At the HSE06 hybrid DFT level, intermetallic ZrPtGa₂ [Pnma] shows a density of states within about 0.4 eV of the Fermi level of 0.166 states/eV per atom. According to r2SCAN meta-GGA, intermetallic NbAu₂ [P6/mmm] has a lattice constant a of 4.664 Å and a lattice constant c of 2.739 Å. In the lab, it shows a = 4.61, c = 2.72 Å (diffraction). At the optB88-vdW level, the (11-20) surface of NaBC [P63/mmc] (5.6 Å film) shows an electron affinity of 1.7 eV. According to GGA-PBEsol, intermetallic AuAg₄(110) [I4/mmm] (4.1-Å-thick slab) has a surface energy of 1.2 J/m². At the r2SCAN meta-GGA level, intermetallic Nb₂W₂Mo(010) [Fmm2] (4.5-Å-thick slab) shows a density of states within about 0.2 eV of the Fermi level of 1.058 states/eV per atom. At the HSE03 level, SrMn2Si2 [Fmmm] shows a magnetic moment of 1.6 μB per atom. At the HSE06 hybrid DFT level, the Vac_O⁰ defect (4-fold site) in manganese vanadium oxide (Mn₂V₂O₇) [P1̄] (supercell size: 66 atoms) shows a calculated gap between filled and empty levels of 0.724 eV, a net spin moment of the cell of 62 μB and a largest spin moment on one atom of 4.300 μB. At the HSE06 hybrid DFT level, the (110) surface of AgIn4 [I4/m] (14.6 Å film) (remark: doubtful: the cells may differ in a second way, such as a distortion that only some of them made, so their differences needn't come from the stated change) shows a work function of 4.0 eV. At the r2SCAN meta-GGA level, the V_Pt⁰ defect in intermetallic FePtPdNi₅ [P4/mmm] (vs. pure elements, 32 atoms/cell) shows a formation energy of 1.4 eV. According to HSE06 hybrid DFT, intermetallic MgScPd₄Ga₂ [R3̄m] has a calculated band gap of 0.0 eV. According to HSE06 hybrid DFT, the V_O⁰ defect (site 1 of 4) in monazite-type CaSeO₄ [P2₁/c] (supercell size: 24 atoms) has a calculated widest gap near the Fermi level of 5.021 eV and a calculated gap between filled and empty levels of 5.021 eV. At the GGA-PBEsol level, Fe substituting for Ru in Sc2RuAgC [P4/mmm] (1 in 6) shows a density of states within about 0.4 eV of the Fermi level of 0.542 states/eV per atom, a spin polarisation near the Fermi level of -1.62 %, a net spin moment of the cell of 0.218 μB and a largest spin moment on one atom of 0.277 μB.